Computed values

Task: estimate the vdW-DF2 result for ordered Zn0.5Hg0.5Se0.75Te0.25 (space group Pm).
Answer: calculated Eg 0.00 eV

Q: What does PET-MAD-S 1.6 (machine-learned potential) give for YSc2InN4 (space group I4/mmm) (+0.75% uniaxial strain along [100])?
A: The wavenumber of the lowest-lying optical phonon at the Brillouin zone centre (negative if imaginary) is 154.7 1/cm.

Q: What does DFT (LDA) give for PdPtSe2 (space group R3m)?
A: The calculated Eg is 0.00 eV.

Task: estimate the PBE+D3(BJ) result for ordered InTe0.5Se0.25S0.25 (space group P3m1).
Answer: average nearest-neighbour interatomic distance 2.727 Å, cell parameter a 4.145 Å, lattice constant c 16.99 Å and ⟨d⟩ from the In site to its 4 NNs 2.748 Å

Q: What does DFT (r2SCAN) give for a 2D sheet of titanium(IV) selenide (biaxially strained in plane by -1%)?
A: The N(E) within ~0.2 eV of EF is 0.209 states/eV per atom, the ΔE vs. the undeformed cell is 3.023 meV/atom and the average in-plane stress (tensile positive) is -0.884 N/m.

Task: estimate the DFT (LDA) result for IrCo (space group R-3m) (+1.6% uniaxial strain along [11-20]) (remark: not the ground state).
Answer: magnetization M 0.70 μB/atom

Q: What does DFT (LDA) give for InGa2Al5N8 (space group P-42m) (-1.5% biaxial strain in the (001) plane)?
A: The me* is 0.25 m₀.

Task: estimate the PET-MAD-S 1.6 (machine-learned potential) result for GeSi2O6 (space group C2) ((001) plane strained biaxially by -1%).
Answer: ΔE vs. the undeformed cell 0.710 meV/atom and mean in-plane normal stress in the tension-positive convention -0.873 GPa

Q: What does DFT (PBE) give for ordered As0.5P1.5Ga0.5Al0.5 (space group Imm2)?
A: The ΔEf is -0.12 eV per atom.

Q: What does DFT (r2SCAN) give for Pb6SeTe5 (space group P-3m1) (under uniaxial strain of -2% in the [11-20] direction)?
A: The volume per atom is 33.7 A^3/atom.

Task: estimate the DFT (PBE) result for Sc2AlN3 (space group I4/mmm).
Answer: calculated direct gap Eg,dir 0.427 eV

Q: What does revPBE give for CoAu2Ag (space group C2/m) (under uniaxial strain of -0.8% in the [100] direction)?
A: The calculated Eg is 0.00 eV.

Q: What does WC give for PbBi (space group P-6m2) (remark: doubtful: it includes the strain energy of another functional's geometry)?
A: The E − E(P4/mmm) is -3.53 meV/atom.

Task: estimate the DFT (PBEsol) result for FeSe (space group P63/mmc) (+0.75% uniaxial strain along [1-100]).
Answer: mean lateral strain ε_lat -0.237 %

Task: estimate the DFT (LDA) result for ordered Ge1.5Si1.5N4 (space group R3) ((0001) plane strained biaxially by +0.75%).
Answer: volume per atom 10.2 A^3/atom

Q: What does hybrid DFT (HSE06) give for lithium aluminum disulfide (space group P3m1) ((0001) plane strained biaxially by -1.5%)?
A: The calculated Eg is 2.77 eV.

Task: estimate the vdW-DF-cx result for B2 cobalt monoaluminide (remark: doubtful).
Answer: ⟨vF⟩ 3.161 10⁵ m/s

Q: What does MACE-MPA-0 (machine-learned potential) give for Ca2AlTaO6 (space group I4/m)?
A: The volume per atom is 11.5 A^3/atom.

As measured, SnO2 (P42/mnm) has a shear modulus of 101 GPa (single crystal, Voigt-Reuss-Hill average of ultrasonic elastic constants), a Young's modulus of 230 GPa (typical, dense ceramic), a C11 of 261.7 GPa (single crystal), a C12 of 177.2 GPa (single crystal) and a C13 of 155.5 GPa (single crystal).
Q: What does DFT (LDA) give for tetragonal rutile tin(IV) oxide?
A: The Voigt–Reuss–Hill shear modulus is 91.93 GPa, the VRH-averaged elastic modulus E is 241.1 GPa, the second-order elastic constant C11 is 251.4 GPa, the second-order elastic constant C12 is 184.5 GPa and the second-order elastic constant C13 is 160.8 GPa.

Q: What does DFT (PBE) give for Heusler FeCo2Ge?
A: The volume per atom is 11.8 A^3/atom.

Task: estimate the DFT (PBE) result for MnFe2Ni3 (space group C2/m).
Answer: N(E) within ~0.4 eV of EF 1.021 states/eV per atom, electron spin polarization in an energy window around EF 5.73 % and highest spin moment of any atom 2.737 μB

Task: estimate the DFT (LDA) result for TaNbSb2 (space group Imm2).
Answer: bulk modulus 150 GPa

Task: estimate the DFT (r2SCAN) result for In3Al4P3As4 (space group R3m) (under uniaxial strain of -1.6% in the [0001] direction).
Answer: ΔE vs. the undeformed cell 2.478 meV/atom and uniaxial stress (+ tensile, − compressive) -2.056 GPa

Q: What does rev-vdW-DF2 give for NbPtSe4 (space group P21/m)?
A: The volumetric mass density is 7.742 g/cm3, the average nearest-neighbour interatomic distance is 2.542 Å, the cell parameter a is 8.450 Å, the b-axis length is 3.597 Å, the lattice constant c is 8.581 Å and the conventional-cell β is 96.68 degrees.